According to PBE, a sheet of Ti3S5Te has a nearest-neighbor distance averaged over all atoms of 2.441 angstrom, a thickness d from the bottommost to the topmost atom of 3.380 angstrom, a lattice parameter along the a axis of 3.414 angstrom, a length of lattice vector b of 18.14 angstrom and a mean first-shell distance at the Ti site of 2.422 angstrom.

At the PBEsol level, Ag₂Ge₂O₃ in No. 166 shows a computed band gap of 0.60 eV.

At the PBEsol level, 10H-SiC in No. 156 (+3.6% biaxial strain parallel to (0001), zero out-of-plane strain) (remark: without LO-TO splitting) shows a maximum zone-center phonon frequency (no LO-TO splitting) of 899 cm-1. In experiments on unstrained SiC (3C (zinc blende), F-43m), the highest zone-centre phonon is 797.5 cm⁻¹ (292 K, FTIR reflectance).

According to MACE-MPA-0 (machine-learned potential), HfSnSiGeO8 in I-4m2 has a Voigt–Reuss–Hill shear modulus of 75.66 GPa, a VRH Young's modulus of 201.3 GPa, an elastic tensor component C11 of 349.1 GPa, an elastic tensor component C12 of 75.04 GPa, an elastic tensor component C13 of 137.4 GPa and an elastic tensor component C33 of 402.6 GPa.

According to PET-OMAD-S (machine-learned potential), HfZrMo₄N₆ in No. 149 (+0.5% (0001) biaxial strain) has a volume of 10.5 A^3/atom.

At the HSE03 level, a two-dimensional crystal of MoO₃ shows an electron affinity (EA) of 6.54 eV.

At the PBE level, Mg₈Sc₂Fe in No. 123 shows a largest atomic spin magnetic moment of 2.310 Bohr magnetons.

At the r2SCAN level, RuSi₂ in No. 225 (with the lattice vectors of CoSi₂) shows an average DOS within approximately ±0.2 eV of the Fermi level of 0.556 states/eV per atom.

At the LDA level, Ag₃In₂Sn in No. 123 (uniaxially strained by +0.75% along [100]) shows a volume of 19.7 A^3/atom.

At the r2SCAN level, LiGaAsCl in No. 24 (under 6 GPa) shows a mean clamped-ion dielectric constant of 6.247.

According to PBE, TiTaRu2 in P4/mmm has an average DOS within approximately ±0.2 eV of the Fermi level of 0.773 states/eV per atom and an average v_F of 3.170 10⁵ m/s.

At the rSCAN level, HfZrNbN3 in I4mm (remark: doubtful: the average over energy may be far from the value at the Fermi level itself, and can even change the other way) shows an average DOS within approximately ±0.2 eV of the Fermi level of 0.311 states/eV per atom.

At the PBEsol level, CoAl in No. 12 (+2% (010) biaxial strain) shows a computed band gap of 0.00 eV. Experimentally, unstrained CoAl (Pm-3m) has a band gap of 0 eV (metallic, no gap).

According to PBE, Hf3NbN2 in Amm2 has a computed band gap of 0.00 eV.

According to LDA, Sc₂I₃Br₃ in No. 146 has a volume of 31.6 A^3/atom.

According to GLLB-SC, a two-dimensional crystal of SrPbPI has a computed direct gap E_g,dir of 2.294 eV.